Computed values

tetragonal Zn$_3$S$_2$Se (P$\bar{4}$m2) was studied in PBEsol, where its mean atomic volume equals 20.2 A^3/atom.
Heusler MnFe$_2$Si was studied in CHGNet 0.3.0 (machine-learned potential), where its mean atomic volume equals 10.9 A^3/atom. Experiment gives it a volume of 10.92 Å³/atom (diffraction).
Within GFN1-xTB (tight binding), orthorhombic NbW$_2$MoS$_8$ (Pmm2) is found to have a mean density of states in a window of roughly ±0.4 eV centred on E$_F$ of 0.391 states/eV per atom, a VRH shear modulus G of 27.05 GPa, a Hill-averaged Young's modulus of 70.14 GPa and a Poisson's ratio from the Hill-averaged bulk and shear moduli of 0.297.
Within PBEsol+DMFT, monoclinic ordered W$_{1.5}$Mo$_{0.5}$TaAl (Pm) is found to have a largest long-lived d-shell local moment in the paramagnetic state of 0.068 μ_B, a largest equal-time local magnetic moment of any d shell of 1.739 μ_B and a QP mass enhancement of 1.016.